Computed values

r²SCAN gives Co₂PtCu intermetallic (Pmmm) a volume of 12.4 Å^3/atom.

PBEsol predicts that HfTi₃Co₂Au₂ intermetallic (Cm) (at a pressure of 10 GPa) has a volume of 14.5 Å^3/atom.

r2SCAN-L gives MoPt₃Cu₂ intermetallic (P4/mmm) a volume of 14.3 Å^3/atom.

LDA predicts that CsRb3Pb2Sn2 (Pm) has a volume of 39.8 Å^3/atom.

PBEsol gives SrSc2S3O (Cmc21) (+2.25% biaxial strain in the (001) plane) a volume of 19.5 Å^3/atom.

PBEsol gives LaNi₄Ga₂Al intermetallic (R3̄m) a volume of 14.7 Å^3/atom.

PBEsol predicts that the nickel molybdenum oxide Ni₂Mo₃O₈ (P6₃mc) (remark: doubtful: a label or description may not fit the structure that was computed) has a volume of 11.0 Å^3/atom.

In the lab, unstrained WB (I41/amd) shows a volume of 10.27 Å³/atom (diffraction). CHGNet 0.3.0 (machine-learned potential) gives alpha-WB (ε_[100] = +4.5%, uniaxial) a volume of 10.6 Å^3/atom.

r2SCAN+D3(BJ) gives the tungsten molybdenum sulfide W₂MoS₆ (P6̄m2) a volume of 18.5 Å^3/atom.

Experimentally, unstrained Hg2SO4 (P2/c) has a volume of 16.61 Å³/atom (diffraction). rev-vdW-DF2 gives Hg₂SO₄ (P2/c) (ε_[010] = -0.8%, uniaxial) a volume of 17.0 Å^3/atom.

rev-vdW-DF2 gives Ge₄SeTe₃ (Pmc2₁) (+3% isotropic strain within the (001) plane) a volume of 28.2 Å^3/atom.

PBEsol gives LaTa₂Fe₃ intermetallic (P4/mmm) (AFM stacking of FM (100) layers) a volume of 15.6 Å^3/atom.

When BaEr2CoO5 (Immm) is measured, the volume is 13.67 Å³/atom (diffraction). PBEsol predicts that the barium erbium cobalt oxide BaEr₂CoO₅ (Immm) has a volume of 13.1 Å^3/atom.

PBEsol+D3 gives the barium strontium chloride BaSrCl₄ (P4/mmm) (+2.4% isotropic strain within the (110) plane) a volume of 30.1 Å^3/atom.

PBEsol gives W₂Ru₃Ni intermetallic (Cm) (+1.2% isotropic strain within the (100) plane) a volume of 14.0 Å^3/atom.

r²SCAN predicts that BeZn2Se2Te (P3m1) (+2.25% biaxial strain in the (10-10) plane) has a volume of 23.4 Å^3/atom.

N12 gives Cd6SSe2Te3 (Pmm2) a volume of 30.8 Å^3/atom.

Measurements on Sb2O3 (Fd-3m) at ambient pressure find a volume of 17.34 Å³/atom (diffraction). rev-vdW-DF2 gives Sb₂O₃ (P2₁/m) (at a pressure of 8 GPa) a volume of 14.6 Å^3/atom.

PBEsol predicts that Al₃BNP₃ (Cm) (-2% isotropic strain within the (010) plane) has a volume of 15.1 Å^3/atom.

PET-OMat-S (machine-learned potential) gives the nickel aluminum gallium silicide Ni₆AlGaSi₄ (P6/mmm) a volume of 13.2 Å^3/atom.

PBEsol gives TaNiAgAl intermetallic (F4̄3m) a volume of 14.8 Å^3/atom.

MACE-MPA-0 (machine-learned potential) gives FePt₂Pd₆ intermetallic (C2/m) a volume of 15.1 Å^3/atom.

r²SCAN predicts that BaSrPdAg₃Ga₄ (I2₁2₁2₁) (ε_[001] = +3%, uniaxial) has a volume of 22.3 Å^3/atom.

HSE06 gives HfFe₄Ag intermetallic (F4̄3m) a volume of 14.8 Å^3/atom.